{"formula": "TeBr(3 0 -1) surface", "sg": "C2/m, No. 12", "xc": "r2SCAN+rVV10", "surface energy σ [J/m2]": 0.16}
{"formula": "Sc2CuSi2", "sg": "C2/m, No. 12", "xc": "r2SCAN meta-GGA", "remark": "the magnetic order is undecided", "net magnetization [μ_B/atom]": 0.08}
{"formula": "Ca2Ge (dicalcium germanide)", "sg": "Pnma, No. 62", "case": "(1 0 2)-oriented surface", "xc": "r2SCAN meta-GGA", "surface energy σ [J/m2]": 0.82}
{"formula": "full-Heusler ScCo2Sn", "xc": "r2SCAN meta-GGA", "formation energy per atom [eV atom⁻¹]": -0.36}
{"formula": "Sr2Pb3O8", "sg": "C2/m, No. 12", "xc": "HSE06 hybrid DFT", "theoretical direct band gap [eV]": 2.65}
{"formula": "alpha-silver gallium oxide", "xc": "r2SCAN+rVV10", "theoretical band-gap energy [eV]": 1.10, "lab value": "band gap 2.5 eV (3-layer polytype, powder, diffuse reflectance)"}
{"formula": "HoBr3 (holmium(III) bromide)", "sg": "C2/m, No. 12", "xc": "r2SCAN+rVV10", "remark": "4f levels left out", "theoretical direct band gap [eV]": 4.21}
{"formula": "Mn2RuAl3", "sg": "Pmma", "case": "(001) surface", "xc": "r2SCAN meta-GGA", "surface energy σ [J/m2]": 1.75}
{"formula": "RbKS", "sg": "Pnma, No. 62", "xc": "r2SCAN meta-GGA", "net magnetization [μ_B/atom]": 0.00}
{"formula": "Ti4Co4Si7", "sg": "I4/mmm, No. 139", "xc": "r2SCAN meta-GGA", "theoretical band-gap energy [eV]": 0.00}
{"formula": "Na2MgGeTe4", "sg": "I-42m, No. 121", "xc": "r2SCAN meta-GGA", "cell volume per atom [Å³ per atom]": 30.1}
{"formula": "NaCaIrH6", "sg": "F-43m, No. 216", "xc": "AFQMC on the volume (against r2SCAN)", "ΔV/V (AFQMC − DFT) [%]": -0.8}
{"formula": "gamma-lithium metaborate", "xc": "the RPA on formation and cohesion (on r2SCAN's orbitals)", "RPA cohesive energy [eV atom⁻¹]": 5.59, "ACFDT-RPA formation energy [eV atom⁻¹]": -2.61, "lab value": "LiBO2 (P21/c): formation enthalpy -243.4 kcal/mol (298 K, solution calorimetry)"}
{"formula": "Li2Ga7", "sg": "Cm, No. 8", "xc": "HSE06 hybrid DFT", "theoretical direct band gap [eV]": 0.89, "theoretical band-gap energy (incl. SOC) [eV]": 0.30}
{"formula": "MnSc2Se2S2(0 0 1) surface", "sg": "Imma, No. 74", "xc": "r2SCAN meta-GGA", "surface energy σ [J/m2]": 0.58}
{"formula": "cubic antiperovskite Ca3GeO", "sg": "Pm-3m", "xc": "r2SCAN meta-GGA", "ρ [g/cm3]": 3.33, "E_coh [eV atom⁻¹]": 4.34}
{"formula": "LiMn3S6", "sg": "P-3m1", "xc": "r2SCAN+rVV10", "cell volume per atom [Å³ per atom]": 17.1}
{"formula": "Hg3Te2Br2", "sg": "I2_13, No. 199", "xc": "r2SCAN+rVV10", "ρ [g/cm3]": 7.70, "energy above the lowest-energy combination of other phases [meV/atom]": -57, "E_coh [eV atom⁻¹]": 1.87, "lab value": "density 7.59 g/cm³ (cubic, calculated from X-ray cell)"}
{"formula": "CaCoB", "sg": "P4/nmm, No. 129", "xc": "r2SCAN+rVV10", "ρ [g/cm3]": 3.60, "energy above the lowest-energy combination of other phases [meV/atom]": -18, "E_coh [eV atom⁻¹]": 4.79, "N(E_F) [per eV per atom]": 0.18}
{"formula": "V4GaSnC2", "sg": "P-6m2, No. 187", "xc": "r2SCAN meta-GGA", "shear modulus of elasticity [GPa]": 106, "elastic modulus [GPa]": 261}
{"formula": "GaCr5Se8", "sg": "C2/m, No. 12", "xc": "r2SCAN meta-GGA", "ρ [g/cm3]": 5.32, "energy above the lowest-energy combination of other phases [meV/atom]": 69, "E_coh [eV atom⁻¹]": 3.63}
{"formula": "Mn3Se2S4", "sg": "Pbca, No. 61", "xc": "r2SCAN meta-GGA", "shear modulus of elasticity [GPa]": 36, "elastic modulus [GPa]": 90}
{"formula": "ZnSO4·H2O", "sg": "C2/c, No. 15", "xc": "HSE06 hybrid DFT", "theoretical direct band gap [eV]": 6.71}
{"formula": "SbAsS3", "sg": "Pnma, No. 62", "xc": "r2SCAN+rVV10", "theoretical band-gap energy [eV]": 0.88, "lab value": "SbAsS3 (amorphous): optical gap 1.87 eV (film, 298 K, indirect allowed Tauc fit, after 532 nm laser illumination, optical transmission)"}